Calculations on CdSiO3 (space group P21/c) with r2SCAN0 yield a V/N of 12.5 A^3/atom. Measurements on it find a volume of 12.62 Å³/atom (293 K, diffraction).
With r2SCAN+D4, we obtain for cubic NaClO3 an enthalpy of formation of -0.78 eV/atom. In experiments on it, the formation enthalpy is -365.8 kJ/mol (298 K).
Calculations on 211 MAX phase V2AlC with PBE0 yield a unit-cell parameter a of 2.869 Å and a c lattice constant of 13.012 Å. Experiment gives it a = 2.91, c = 13.14 Å (powder, XRD).
Calculations on alpha-Li2IrO3 (space group C2/m) with DFT-PBE yield a C33 of 180 GPa, a C44 of 45.7 GPa and a C66 of 62.6 GPa.
Calculations on hexagonal Sc3In with AM05 yield a magnetization M of 0.28 Bohr magnetons per atom. Measurements on it find a saturation moment per atom of 0.0413 μB.
With vdW-DF2, we obtain for C15 LuFe2 (space group Fd-3m, cubic) an enthalpy of formation of -0.19 eV/atom.
With HSEsol, we obtain for FeSi-type CrSi an enthalpy of formation of -0.08 eV/atom. When it is measured, the formation enthalpy is -53.3 kJ/mol (298 K, Knudsen effusion mass spectrometry).
Calculations on chalcopyrite ZnGeP2 (space group I-42d) with BLYP yield an enthalpy of formation of -0.25 eV/atom. When it is measured, the formation enthalpy is -96.7 kJ/mol.
Calculations on cubic CrN with LAK yield a spin moment at the Cr site of 2.41 μB. Experimentally, it has an ordered moment of 2.4 μB (for Cr, in the orthorhombic phase below the Néel point, by neutron diffraction).
Calculations on perovskite KCoF3 (space group Pm-3m) (on the r2SCAN+U structure) with r2SCAN+U with independent particles and r2SCAN+U's gap, at long wavelengths yield a real part of the refractive index of 1.54 and a linear birefringence of 0.00216. Measurements on it find a refractive index of 1.475 (at 589 nm).
With HSEsol, we obtain for scheelite-type CaMoO4 (space group I41/a, tetragonal) (remark: the highest of several in any direction) a longitudinal optical phonon frequency at the Γ point of 955 cm⁻¹.
Calculations on cesium tin iodide (Cs2SnI6) (space group Fm-3m, cubic) with B3LYP yield a highest Γ-point phonon frequency including LO-TO splitting of 162 cm⁻¹.
With MS2, we obtain for NaH (space group Fm-3m) a V/N of 13.6 A^3/atom. Experiment gives it a volume of 14.53 Å³/atom (diffraction).
With r2SCAN+U, we obtain for calcite-type VBO3 a spin moment at the V site of 1.61 μB.
Calculations on Nb2AlC MAX phase with vdW-DF2 yield a C33 of 261 GPa, a C44 of 123 GPa and a C66 of 93.9 GPa.
Calculations on green phase BaYb2CuO5 with DFT-HSE06 yield a computed min. direct gap of 3.35 eV.
With r2SCAN+rVV10, we obtain for tetragonal PtS a unit-cell parameter a of 3.474 Å and a c lattice constant of 6.117 Å. Experimentally, PtS (P42/mmc) has a = 3.47, c = 6.109 Å (tetragonal).
With DFT-HSE06, we obtain for β-Bi2Mo2O9 (remark: the highest of several in any direction) a longitudinal optical phonon frequency at the Γ point of 973 cm⁻¹.
Calculations on rock-salt SnTe (space group Fm-3m, cubic) with rev-vdW-DF2 (remark: negative for an imaginary frequency, though too near zero to be told from a real one) yield a TO phonon frequency at Γ of -13.7 cm⁻¹. In experiments on it, the zone-centre TO phonon is 3.2 meV, or 25.8 cm⁻¹ (rock salt, 4 K).
Calculations on cubic CdTe (at the r2SCAN+rVV10 geometry) with r2SCAN with spin-orbit coupling, by independent particles and with the shift to HSE06's gap, where absorption reaches 1 per μm yield a computed optical band gap of 1.38 eV. In the lab, it shows a band gap of 1.44 eV (298 K).
With DFT (LDA), we obtain for CaZn2N2 (space group P-3m1) a computed min. direct gap of 1.00 eV. As measured, it has a band gap of 1.92 eV (trigonal, isostructural to CaMg2N2, ceramic, 300 K, photoluminescence).
Calculations on Cd2SiO4 (space group Fddd, orthorhombic) with B3LYP yield a computed min. direct gap of 3.51 eV.
Calculations on orthorhombic LaGaO3 (space group Pnma) with DFT-PBE yield a K0 of 155 GPa. In experiments on it, the bulk modulus is 172 GPa (isothermal equation of state from diffraction to 2.2 GPa).
With PBE0, we obtain for hessite (Ag2Te) a computed band gap Eg of 0.53 eV. In experiments on it, the band gap is 0.06 eV.